{"formula": "YSc2GaN4", "sg": "Cmmm, No. 65", "xc": "GGA-PBEsol", "mean atomic volume [Å^3/atom]": 11.6}
{"formula": "InGa3P4", "sg": "P-4m2, No. 115", "xc": "GGA-PBEsol", "mean atomic volume [Å^3/atom]": 21.3}
{"formula": "rock-salt BaTe", "case": "at 3 GPa", "measured": "BaTe (Fm-3m) at ambient pressure: volume = 42.62 Å³/atom (diffraction)", "xc": "SCAN", "mean atomic volume [Å^3/atom]": 40.5}
{"formula": "hexagonal close-packed Lu", "measured": "volume = 29.69 Å³/atom (diffraction)", "xc": "optB88-vdW", "mean atomic volume [Å^3/atom]": 28.0}
{"formula": "NbIn3", "sg": "Fm-3m, No. 225", "xc": "PET-OMAD-S (machine-learned potential)", "mean atomic volume [Å^3/atom]": 21.6}
{"formula": "Ag", "measured": "volume = 17.06 Å³/atom (diffraction)", "xc": "DFT-LDA", "mean atomic volume [Å^3/atom]": 16.0}
{"formula": "TlBiSe2", "sg": "R-3m, No. 166", "xc": "r2SCAN meta-GGA", "mean atomic volume [Å^3/atom]": 30.1}
{"formula": "LaAl4", "sg": "I4/mmm", "xc": "CHGNet 0.3.0 (machine-learned potential)", "mean atomic volume [Å^3/atom]": 21.2}